DFT results

Task: estimate the revPBE+D3(BJ) result for Pb4C3Ge (#115) ((001) in-plane biaxial strain of +3%).
Answer: volume per atom 22.4 A^3/atom

Q: What does PW91 give for InYSc2N4 (#25)?
A: The volume per atom is 12.7 A^3/atom.

Task: estimate the PET-OMAD-S (machine-learned potential) result for filled skutterudite Fe4LaP12 (-0.8% axial strain in the [111] direction).
Answer: volume per atom 13.6 A^3/atom
Experimentally, unstrained Fe4LaP12 (Im-3) has a volume of 14.13 Å³/atom (diffraction).

Task: estimate the PBE+SOC result for HfSiC2 (#186).
Answer: volume per atom 13.3 A^3/atom

Task: estimate the r2SCAN result for wurtzite AlAs (P63mc) (+3.6% biaxial strain in the (10-10) plane).
Answer: volume per atom 24.1 A^3/atom
In experiments on unstrained AlAs (F-43m), the volume is 22.67 Å³/atom (diffraction).

Task: estimate the PET-MAD-S 1.6 (machine-learned potential) result for Hg6SSe5 (#156).
Answer: volume per atom 29.2 A^3/atom

Task: estimate the PET-OMAD-S (machine-learned potential) result for PbHgNa2Li4 (#123).
Answer: volume per atom 20.4 A^3/atom

Q: What does PBE+D3(BJ) give for cubic PbCsBr3 (at a pressure of 2 GPa)?
A: The volume per atom is 38.3 A^3/atom.
In experiments on PbCsBr3 (Pm-3m) at ambient pressure, the volume is 40.45 Å³/atom (diffraction).